Crystal & Symmetry & System & Functional & Result & experimental value \\
\hline
BiRuO3 & R3c & (0001) plane strained biaxially by +2% & DFT-PBEsol & lattice strain Δd/d0 of the (0001) planes -2.030 % & - \\
Cu2CoSiS4 & I-42m & - & DFT-PBEsol & cell volume per atom 16.8 Å3/atom & volume 17.87 Å³/atom (diffraction) \\